First-principles data

CrMnLiF$_{6}$ (#146) by GGA-PBE → largest atom-resolved magnetic moment 4.15 μ_B, J$_{s}$ 0.00 T, FM stabilisation energy against the most favourable competing order -5 meV per magnetic atom; vs lab value: CrMnLiF6 (phase not stated): saturation moment per atom 0.456 μB (4.2 K)
GaCoNd (#62) by GGA-PBE → formation energy per atom -0.40 eV per atom
Ba2MnWO6 (R-3m) by r2SCAN meta-GGA → largest atom-resolved magnetic moment 4.15 μ_B, J$_{s}$ 0.00 T, FM stabilisation energy against the most favourable competing order -20 meV per magnetic atom; vs lab value: Ba2MnWO6 (Fm-3m): ordered moment 4.5 μB (for Mn, give or take 0.1, at 2 K, by neutron diffraction, on a powder)
GaIrLa (#129) by GGA-PBE → formation energy per atom -0.71 eV per atom
BeHfO3 (R-3c) by HSE06 hybrid DFT → formation energy per atom -3.21 eV per atom
Gd2ZnSb4 (P-4m2) by r2SCAN+rVV10 → formation energy per atom -0.80 eV per atom
Ir$_{2}$Lu$_{3}$Ge$_{3}$ (#63) by GGA-PBE → formation energy per atom -0.88 eV per atom
RaAgO2Br (Cmcm) by r2SCAN+rVV10 → average volume per atom 23.9 Å³ per atom
SrNb3O6 (P6322) by r2SCAN meta-GGA → average volume per atom 14.3 Å³ per atom
SnZrSe$_{3}$ (#62) by HSE06 hybrid DFT → theoretical E$_{g}$^dir 1.19 eV; vs lab value: band gap 1.07 eV (orthorhombic needle-like phase, powder, diffuse reflectance)
Au$_{2}$BaS$_{2}$ (#139) by HSEsol → theoretical E$_{g}$^dir 1.00 eV, density ρ 9.17 g/cm3, energy above the lowest-energy combination of other phases 297 meV/atom; vs lab value: Au2BaS2 (I41/amd): optical gap 2.49 eV (at an unstated temperature)
IrRaLi (#194) by r2SCAN meta-GGA → density ρ 9.54 g/cm3, energy above the lowest-energy combination of other phases 319 meV/atom, cohesive energy of the solid 3.31 eV per atom, total DOS at the Fermi energy 0.12 per eV per atom
AgTi2VSe6 (P-31m) by r2SCAN+rVV10 → magnetization M 0.00 μB per atom
TaAcRa$_{2}$O$_{6}$ (#87) by r2SCAN meta-GGA → magnetization M 0.00 μB per atom
CoMgO$_{2}$ (#227) by r2SCAN+U → density ρ 5.03 g/cm3, energy above the lowest-energy combination of other phases 8 meV/atom
FeW$_{5}$B$_{4}$ (#83) by GGA-PBE → magnetization M 0.18 μB per atom